Formula, Symmetry, Case, measured, Method, Remark, Result
C7H4Cl2O, P2_1, +1.5% biaxial strain in the (001) plane, -, HSE06+D3, doubtful, hole effective mass mh* harmonically averaged over directions 3.091 mₑ
C12H12N2Te2, P-1, -, "volume 11.63 Å³/atom (93 K, diffraction)", r2SCAN+rVV10, -, cell volume per atom 11 Å3/atom
RuPt3Al4, P4/mmm, -, -, GGA-PBEsol, -, density of states within about 0.2 eV of the Fermi energy 0.271 states/eV per atom
LuScNb2Si2, P2_1/m, -, -, r²SCAN, -, density of states within about 0.4 eV of the Fermi energy 0.677 states/eV per atom
CTe2, P4_2/mnm, -, -, optPBE-vdW, -, hole effective mass mh* harmonically averaged over directions 0.599 mₑ
orthorhombic ZnSiN2, Pna2_1, +5.4% shear strain between [100] and [010], -, mBJ, -, median photon energy hν for optical transitions 10.45 eV
Rh5TlAl4, P4/mmm, -, -, GGA-PBEsol, -, elastic stiffness c33 280.2 GPa; elastic stiffness c44 55.20 GPa; Voigt-Reuss-Hill Poisson ratio ν_VRH 0.323; polycrystalline longitudinal sound velocity 5.419 km/s; transverse sound velocity vt of the polycrystalline aggregate 2.772 km/s; ΘD (elastic) 383.5 K
Lu3Si5N9O, Pbcm, -, -, GGA-PBEsol, -, hole effective mass mh* harmonically averaged over directions 0.952 mₑ; Voigt–Reuss–Hill shear modulus 110.6 GPa; E_VRH 275.6 GPa; Voigt-Reuss-Hill Poisson ratio ν_VRH 0.246; polycrystalline longitudinal sound velocity 7.130 km/s
C4H6Cl10Si4, P-1, at 4 GPa, "C4H6Cl10Si4 (P-1) at ambient pressure: volume 18.94 Å³/atom (293 K, diffraction)", HSE06+D3(BJ), -, cell volume per atom 15 Å3/atom
Ba2Ag4InPb3, P-4m2, -, -, GGA-PBEsol, without LO-TO splitting, highest phonon wavenumber at q = 0 (without LO–TO splitting) 140 cm^-1
ordered Sc0.8Ga0.2N, I-4m2, on the lattice of In4GaN5, -, HSE12, -, computed Eg^dir 3.785 eV
MnFe6Ga6, Immm, -, -, r²SCAN, -, density of states within about 0.4 eV of the Fermi energy 0.411 states/eV per atom; spin polarization ratio near the Fermi energy -15.22 %; maximum spin magnetic moment on a single atom 3.889 μB
Zn2Hg3SeTe4, Immm, -, -, GGA-PBEsol, -, cell volume per atom 25 Å3/atom
Ca3Sc3Sn2TaO14, P321, at 6 GPa, -, GGA-PBEsol, -, computed Eg^dir 2.987 eV
TiNb2Mn3, P4/mmm, -, -, PET-OMat-S (machine-learned potential), -, Voigt–Reuss–Hill shear modulus 78.73 GPa; E_VRH 207.7 GPa; elastic stiffness c11 357.4 GPa; elastic stiffness c12 110.4 GPa; elastic stiffness c13 107.0 GPa; elastic stiffness c33 358.1 GPa
TeSe3O, P1, "+4.5% uniaxial strain along [010], other dimensions held", -, r²SCAN, "doubtful: the cells may differ in a second way, such as a distortion that only some of them made, so their differences needn't come from the stated change", electron effective mass m* 0.91 mₑ
In2Ga2ZnCuO8, Pm, -, -, GGA-PBEsol, -, cell volume per atom 12 Å3/atom
CClN, Pmmn, -, volume 21.63 Å³/atom (diffraction), PBEsol+D3(BJ), -, cell volume per atom 19 Å3/atom
Al2TaC2, Immm, at 1.5 GPa, -, HISS, -, computed band-gap energy 0.0 eV
Cd2Zn3STe4, R3m, +4.5% shear strain between [1-100] and [11-20], -, GGA-PBEsol, -, elastic strain energy 3.400 meV/atom; τ_shear 0.835 GPa
LaAgSeTe, R-3m, -, -, HSE, -, computed Eg^dir 2.159 eV
Ca3CoO, Pm-3m, spins parallel, -, GGA-PBEsol, -, magnetic moment per atom 0.2 μB per atom
HfTiVS6, P312, -, -, vdW-DF-C09, -, computed band-gap energy 0.0 eV
NaSrCoH6, F-43m, -, -, HSE, -, cell volume per atom 11 Å3/atom